Formula  Symmetry  Case  Method  Volume per atom [A^3/atom]  experiment
ZrNi2Cu3  P6/mmm  -  DFT-r2SCAN  13.1  -
ordered CoNiGe0.5Si0.5  P4mm  -  SOGGA  11.2  -
Cs2PdF3Cl  Amm2  -  DFT-r2SCAN  26.2  -
MoPt3  I4/mmm  -  DFT-HSE06  15.0  -
Sc5GaN6  P2/m  -  DFT-PBEsol  10.9  -
Pd2CuAs  Fm-3m  -  r2SCAN-L  14.7  -
Ba4P2O  Cmce  -  DFT-HSE06  31.7  -
ZrPb  Cmcm  -  DFT-r2SCAN  24.8  -
Rb2Zn2H4ClF  I4/mmm  -  DFT-r2SCAN  15.3  -
BaSr2TiSn2O9  P3m1  -  DFT-HSE06  13.0  -
SrCaPb2TeSe2S  Pm  -  PET-OMat-S (machine-learned potential)  30.4  -
β-Ti3Au  -  -  HISS  16.2  volume = 16.54 Å³/atom (diffraction)
SrB2C2  P4/mbm  -  DFT-PBEsol  11.7  -
Ti2PtAl5  Cmmm  -  optB88-vdW  15.4  -
Cu4SnSiS6  Cm  -1.2% biaxial strain in the (001) plane  DFT-PBEsol  18.0  -
Rb2AuI  P4/mmm  -  WC  37.4  -
WSi  P4/nmm  -  LAK  14.3  -
Nb3In  Pm-3n  +0.5% biaxial strain in the (110) plane  PET-OMAD-S (machine-learned potential)  18.3  unstrained Nb3In (Pm-3n): volume = 18.64 Å³/atom (diffraction)
Li4CuNBrCl  Imm2  -  DFT-PBEsol  16.1  -
Ru2GaP  P4/mmm  -  vdW-DF2  14.4  -
PtTe2 (platinum ditelluride)  Pnnm  -  DFT-PBEsol  25.3  PtTe2 (P-3m1): volume = 24.43 Å³/atom (diffraction)
TiTaGaC  P-3m1  +3% biaxial strain in the (0001) plane  DFT-r2SCAN  14.4  -
ordered In0.25Al0.75N  R3m  -  r2SCAN+D3(BJ)  11.5  -
CrAu3  Pm-3m  -  PET-OMat-S (machine-learned potential)  17.4  -